TiBiFe2O6 in R3 (-2.25% axial strain in the [0001] direction) was studied in DFT-PBEsol (remark: not the ground state), where its mean transverse strain equals 0.626 %. Pb$_{2}$SSe in R$\bar{3}$m, no. 166 (+1.5% biaxial strain in the (0001) plane, other dimensions held) was studied in PET-MAD-S 1.6 (machine-learned potential), where its energy relative to the unstrained cell equals 4.324 meV/atom and its mean in-plane stress, positive in tension equals 1.598 GPa. AgAlMo2O8 in P-3m1 (pressurized to 1.5 GPa) was studied in HSE06@PBE, where its theoretical band gap equals 4.7 eV. A two-dimensional structure of HfSSe (+1.5% biaxial strain in its plane) was studied in DFT (LDA) (remark: doubtful), where its electron affinity equals 5.2 eV. Sc$_{3}$AlN$_{4}$ in Pm, no. 6 (-2% biaxial strain in the (010) plane) was studied in DFT-PBE, where its theoretical smallest direct gap equals 1.521 eV. Ba$_{2}$SrTi$_{3}$O$_{9}$ in Amm2, no. 38 was studied in mBJ, where its mean electron effective mass equals 0.93 m_e. Within DFT-PBE, LaFeO$_{2}$S in P4/mmm, no. 123 is found to have a density of 5.932 g/cm³, a mean distance to the nearest neighbour of 2.223 Å, a lattice constant a of 4.019 Å, a lattice constant c of 4.484 Å and a mean distance from the Fe site to its 4 nearest neighbours of 2.010 Å. Within rSCAN, B$_{2}$NP in R3m, no. 160 is found to have a mean electron effective mass of 0.40 m_e. BiSb$_{3}$Zr$_{4}$O$_{14}$ in R$\bar{3}$m, no. 166 was studied in MACE-MPA-0+D3(BJ) (machine-learned potential), where its lowest optical phonon at the zone centre (negative if imaginary) equals -240.3 cm⁻¹. IrAgCuIn in Pmmm was studied in vdW-DF-cx, where its formation energy equals 0.1 eV/atom. Within DFT-PBEsol, a two-dimensional structure of BN (+0.75% biaxial strain in its plane) (remark: without LO-TO splitting) is found to have a highest zone-center phonon frequency of 1325 cm-1. Within SevenNet-0 (machine-learned potential), AuCoAs in P-62m (remark: doubtful: it relaxed to a cell whose proportions differ from the given one's by over 8%) is found to have a volume of 16 Å³/atom. Within DFT-PBEsol, PtCo$_{3}$SnS$_{2}$ in R$\bar{3}$m, no. 166 (remark: doubtful) is found to have a density of states within about 0.2 eV of the Fermi level of 0.835 states/eV per atom and a spin polarisation near the Fermi level of -6.24 %. NaCrTeS$_{4}$ in P2/m, no. 10 was studied in DFT-PBE, where its net magnetic moment equals 0.4 μB/atom. Ta$_{3}$Mo$_{2}$C$_{5}$ in Immm, no. 71 (+1% biaxial strain in the (100) plane) was studied in MACE-MPA-0 (machine-learned potential), where its energy relative to the unstrained cell equals 4.397 meV/atom and its mean in-plane stress, positive in tension equals 6.330 GPa. TaW$_{6}$ in Fmmm, no. 69 was studied in EAM (force field), where its shear modulus (Hill average) equals 140.4 GPa and its Young's modulus (Hill average) equals 362.7 GPa. Within DFT-PBEsol, RuNi4Si10 in Immm is found to have a density of states within about 0.4 eV of the Fermi level of 0.225 states/eV per atom. Within DFT-PBE, Si in Pm$\bar{3}$m, no. 221 is found to have a volume of 16 Å³/atom. As measured, Si (Fd-3m) has a volume of 20.02 Å³/atom (298 K, diffraction). TiIn$_{2}$ in I4/mmm, no. 139 was studied in DFT (LDA) (remark: doubtful), where its density of states within about 0.2 eV of the Fermi level equals 0.505 states/eV per atom. Within PET-OMat-S (machine-learned potential), Ti$_{3}$MoN$_{2}$ in Imm2, no. 44 is found to have a volume of 13 Å³/atom. V$_{4}$Co$_{7}$Ge$_{6}$ in Im$\bar{3}$m, no. 229 was studied in MACE-MPA-0 (machine-learned potential), where its shear modulus (Hill average) equals 81.58 GPa, its Young's modulus (Hill average) equals 211.0 GPa, its elastic constant C11 equals 274.7 GPa, its elastic constant C12 equals 117.6 GPa, its elastic constant C44 equals 83.66 GPa and its Poisson's ratio (Hill average) equals 0.293. Within PET-MAD-S 1.6 (machine-learned potential), CuAu-ordered InGaP$_{2}$ is found to have a lowest optical phonon at the zone centre (negative if imaginary) of 85.23 cm⁻¹. Within LDA+U, VTaO$_{4}$ in Cmc2$_{1}$, no. 36 (at 10 GPa) is found to have a largest spin moment on one atom of 1.942 μB. ilmenite-type MnTiO$_{3}$ (+2.25% shear strain between [1-100] and [11-20]) was studied in DFT-PBE, where its net magnetic moment equals 0.0 μB/atom.